| compound | space group | case | functional | remark | result | observed |
|---|---|---|---|---|---|---|
| Sn₅Ge₇ | Cm | - | MACE-MPA-0 (machine-learned potential) | - | Hill shear modulus 22.57 GPa; Hill-averaged Young's modulus 59.16 GPa | - |
| CuHfTiBi3 | Pmm2 | - | PET-OMat-S (machine-learned potential) | - | Hill shear modulus 34.27 GPa; Hill-averaged Young's modulus 88.94 GPa; Hill-averaged Poisson ratio 0.298; longitudinal wave velocity of the polycrystalline aggregate 3.279 km s⁻¹; polycrystalline transverse sound velocity 1.760 km s⁻¹; θD from the mean sound velocity 205.9 K | - |
| Ni₄GeSi₃ | Pm | uniaxial strain ε = +0.5% along [100] | DFT (PBE) | - | volume per atom 12.6 Å³/atom | - |
| Cu2InAlO4 | P-3m1 | - | GW (G₀W₀@PBEsol) | - | computed band-gap energy 1.79 eV | - |
| CaPbTi₂O₆ | P4/mmm | keeping the CaPbHf₂O₆ lattice | DFT (PBEsol) | - | computed minimum direct band gap 1.719 eV | - |
| NbMoCu₆ | P6̄m2 | - | DFT (PBEsol) | - | average DOS within approximately ±0.2 eV of the Fermi level 0.885 states/eV per atom | - |
| 1T-TaS₂ | P3̄m1 | uniaxial strain ε = -1% along [11̄00] | DFT-LDA | without LO-TO splitting | highest Γ-point phonon frequency 385 1/cm | unstrained TaS2 (2H, P63/mmc): highest zone-centre phonon 404 cm⁻¹ (single crystal, 300 K, Raman spectroscopy) |
| TaNbN₂ | Imm2 | - | DFT (PBEsol) | - | E_f -1.58 eV atom⁻¹ | - |
| SnSiC₂ | P4̄m2 | uniaxial strain ε = -0.8% along [100] | DFT (PBE) | - | volume per atom 13.1 Å³/atom | - |
| B2 RbCl | - | -1.2% isotropic strain within the (110) plane | MACE-MPA-0 (machine-learned potential) | - | volume per atom 31.2 Å³/atom | unstrained RbCl (Fm-3m): volume 35.63 Å³/atom (diffraction) |
| CoNi2Cu2 | R-3m | - | PET-OMat-S (machine-learned potential) | - | Hill shear modulus 74.21 GPa; Hill-averaged Young's modulus 194.8 GPa; second-order elastic constant C11 304.9 GPa; second-order elastic constant C12 121.9 GPa; second-order elastic constant C13 98.01 GPa; second-order elastic constant C33 315.0 GPa | - |
| WMoS₂Se₂ | P6̄m2 | pressure: 8 GPa | PBE0 | - | computed band-gap energy 1.54 eV | WMoS2Se2 (alloy, P63/mmc): optical gap 1.74 eV (nanostructure, UV-Vis absorbance) |
| Zr₃Si₅C₄Ge₄ | Pm | - | DFT (PBEsol) | - | average DOS within approximately ±0.4 eV of the Fermi level 0.312 states/eV per atom | - |
| RbLiH₂O₂ | Pm | - | DFT (PBE) | - | computed band-gap energy 3.10 eV | - |
| GeScSbSe₂Te₂ | I4̄m2 | - | DFT (PBEsol) | doubtful: it includes the strain energy of another functional's geometry | E_f -0.52 eV atom⁻¹ | - |
| PtNi₃Si₄ | Pm | - | WC | - | average DOS within approximately ±0.2 eV of the Fermi level 0.302 states/eV per atom | - |
| CdSnS₂ | P4mm | - | SCAN | doubtful | average DOS within approximately ±0.2 eV of the Fermi level 0.065 states/eV per atom | - |
| WO₃ | P4/nmm | - | DFT (r2SCAN) | - | Hill shear modulus 99.76 GPa; Hill-averaged Young's modulus 251.9 GPa; structural energy difference relative to the P4̄21m form 4.12 meV/atom; Hill-averaged Poisson ratio 0.262; longitudinal wave velocity of the polycrystalline aggregate 6.714 km s⁻¹ | - |
| ZnRhCrO4 | P4322 | - | PBE+U | - | lattice parameter a 6.029 Å; unit cell dimension c 8.556 Å | - |
| Sb₂Pb₂O₇ | Fd3̄m | uniaxial strain ε = +2% along [110] | PET-OMAD-S (machine-learned potential) | - | volume per atom 14.2 Å³/atom | unstrained Sb2Pb2O7 (Fd-3m): volume 12.78 Å³/atom (diffraction) |
| Mo3P | I-42m | - | DFT (r2SCAN) | - | lattice parameter a 9.804 Å; unit cell dimension c 4.822 Å; mass density 9.137 g/cm3; mean nearest-neighbour (NN) spacing 2.467 Å | a = 9.794, c = 4.827 Å (α-V3S type), density 9.14 g/cm³ (tetragonal) |
| Mg₂IBr₃ | - | 2D sheet | DFT (r2SCAN) | - | mean nearest-neighbour (NN) spacing 2.660 Å; thickness t measured between outermost atomic centres 3.772 Å; lattice parameter a 3.979 Å; lattice parameter b 6.726 Å; average I-site bond length (4 nearest neighbors) 3.002 Å | - |
| TiAl | P6̄m2 | +0.8% isotropic strain within the (112̄0) plane | DFT (r2SCAN) | - | volume per atom 16.6 Å³/atom | - |
| SnCdSSe | - | 2D sheet | DFT (PBEsol) | - | computed minimum direct band gap 0.613 eV | - |